Experiment gives Cs2CdCl4 (I4/mmm) a formation enthalpy of -1326 kJ/mol (powder, 298.1 K, solution calorimetry).
Q: What does r2SCAN+rVV10 give for K2NiF4-type cesium tetrachlorocadmate (I4/mmm)?
A: The formation enthalpy is -2.01 eV/atom.

In the lab, ZnO (zincite, P63mc) shows a formation enthalpy of -348.28 kJ/mol, or -1.8048 eV/atom (298 K).
Task: estimate the DFT (r2SCAN) result for rocksalt zinc oxide.
Answer: formation enthalpy -1.53 eV/atom

Task: estimate the DFT (r2SCAN) result for BaRh$_{2}$P$_{2}$ (I4/mmm).
Answer: formation enthalpy -1.10 eV/atom

Q: What does DFT (r2SCAN) give for ziesite (copper pyrovanadate)?
A: The formation enthalpy is -1.89 eV/atom.

Q: What does r2SCAN+rVV10 give for SrCaMgAs$_{2}$ (Cmc2$_{1}$)?
A: The formation enthalpy is -1.30 eV/atom.

Q: What does DFT (r2SCAN) give for La$_{2}$MoO$_{6}$ (I$\bar{4}$2m)?
A: The formation enthalpy is -3.10 eV/atom.

Q: What does DFT (r2SCAN) give for BaHo$_{2}$PdO$_{5}$ (P4/mbm)?
A: The formation enthalpy is -3.00 eV/atom.

Task: estimate the DFT (r2SCAN) result for Rb$_{2}$Zn(H$_{2}$P$_{2}$O$_{7}$)$_{2}$·2H$_{2}$O (P$\bar{1}$).
Answer: formation enthalpy -1.88 eV/atom

Task: estimate the DFT (r2SCAN) result for TlP$_{5}$ (thallium pentaphosphide) (Pmc2$_{1}$).
Answer: formation enthalpy -0.06 eV/atom

Q: What does DFT (r2SCAN) give for LiYbW$_{2}$O$_{8}$ (P2/c)?
A: The formation enthalpy is -2.65 eV/atom.

Task: estimate the r2SCAN+rVV10 result for Cu$_{2}$HgSiTe$_{2}$Se$_{2}$ (C2).
Answer: formation enthalpy -0.22 eV/atom

Q: What does DFT (r2SCAN) give for Al$_{2}$Sn(BO$_{3}$)$_{2}$F$_{2}$ (I4$_{1}$/amd)?
A: The formation enthalpy is -2.89 eV/atom.

Q: What does DFT (r2SCAN) give for RbTa(PO$_{4}$)$_{2}$ (C2/m)?
A: The formation enthalpy is -2.68 eV/atom.

Task: estimate the DFT (r2SCAN) result for La$_{3}$IrO$_{7}$ (Cmcm).
Answer: formation enthalpy -2.86 eV/atom

As measured, Ni3P (I-4) has a formation enthalpy of -220 kJ/mol, or -0.57 eV/atom.
Task: estimate the DFT (r2SCAN) result for Ni$_{3}$P (trinickel phosphide) (Cmcm).
Answer: formation enthalpy -0.43 eV/atom

Task: estimate the DFT (r2SCAN) result for Na$_{2}$PdH$_{4}$ (I4/mmm).
Answer: formation enthalpy -0.32 eV/atom

Task: estimate the DFT (r2SCAN) result for RhPS (P2$_{1}$3).
Answer: formation enthalpy -0.85 eV/atom

Task: estimate the r2SCAN+rVV10 result for MgZnSe2 (R3m).
Answer: formation enthalpy -1.12 eV/atom

Task: estimate the DFT (r2SCAN) result for Ba4CaCu2O6(CO3) (Amm2) (remark: Its Cu is formally divalent, but has no moment here. Opposed spins weren't tried, and may lie lower and have a far wider gap, so this state and its values may be false).
Answer: formation enthalpy -2.31 eV/atom

As measured, CoSe2 (Pa-3) has a formation enthalpy of -92.5 kJ/mol (298.15 K, from cell measurements at 343 to 431 K, electrochemical cell).
Q: What does DFT (r2SCAN) give for marcasite-type cobalt diselenide?
A: The formation enthalpy is -0.34 eV/atom.

Q: What does r2SCAN+U give for Li$_{2}$BaMnV$_{2}$O$_{8}$ (P$\bar{3}$)?
A: The formation enthalpy is -2.63 eV/atom.

Task: estimate the r2SCAN+U result for Ba$_{2}$FeRuO$_{6}$ (Fm$\bar{3}$m).
Answer: formation enthalpy -2.26 eV/atom

Q: What does r2SCAN+U+rVV10 give for InGaTiF$_{6}$ (C2)?
A: The formation enthalpy is -2.76 eV/atom.

Q: What does DFT (r2SCAN) give for SrNi$_{2}$P$_{4}$ (Fddd)?
A: The formation enthalpy is -0.73 eV/atom.